[r²SCAN] monoclinic RbK3Cu2As2 [Pm], neutral missing As atom (VAs) (8-fold site), 32-atom cell, from the pure elements (remark: doubtful: a label or description may not fit the structure that was computed): E_form = 3.87 eV
[r2SCAN+D3(BJ)] tetragonal yttrium niobate [I41/a]: calculated lowest direct band-gap energy E_dir = 4.533 eV [lab value: YNbO4 (C2/c): band gap 4.4 eV (transmittance)]